InGaS2 (R3m), sheet, 4 layers | rev-vdW-DF2 (remark: doubtful) | conduction band minimum below the vacuum level: 4.53 eV
cubic lithium antimonide (110) surface, 9.3 Å thick | HSEsol | calculated smallest valence-to-conduction band gap at the same k-point: 1.479 eV [expt.: Li3Sb (Fm-3m): smallest direct gap = 3.1 eV (film, optical)]